MS1 run on W3MoS2Te6 (Pmm2) finished: computed largest Eg near the Fermi energy = 0.411 eV, computed HOMO-LUMO energy gap ΔEHL = 0.411 eV
DD-PBE0 run on Ge2Bi2S2Te3 (R3m), neutral Te vacancy (next to 3 Ge), 36-atom cell finished: computed largest Eg near the Fermi energy = 0.309 eV, computed HOMO-LUMO energy gap ΔEHL = 0.047 eV
DFT-HSE06 run on ordered Cd0.2Zn0.8S (Cm, monoclinic) finished: computed largest Eg near the Fermi energy = 2.970 eV, computed HOMO-LUMO energy gap ΔEHL = 2.970 eV [expt.: Cd0.2Zn0.8S (alloy, F-43m): band gap 3.25 eV (film, 190 nm, optical absorption)]
r2SCAN50 run on PdKCsH2 (I4mm, tetragonal) finished: computed largest Eg near the Fermi energy = 3.798 eV, computed HOMO-LUMO energy gap ΔEHL = 3.798 eV